DFT results

Crystal, Space group, Case, experiment, Functional, Calculated band gap [eV]
SnSSe, No. 186, at 1 GPa, "SnSSe (alloy, P-3m1): band gap 1.59 eV (nanostructure, diffuse reflectance)", r2SCAN+rVV10, 0.0
AgCuAl3, P3m1, -2.4% biaxial strain in the (0001) plane, -, GGA-PBEsol, 0.0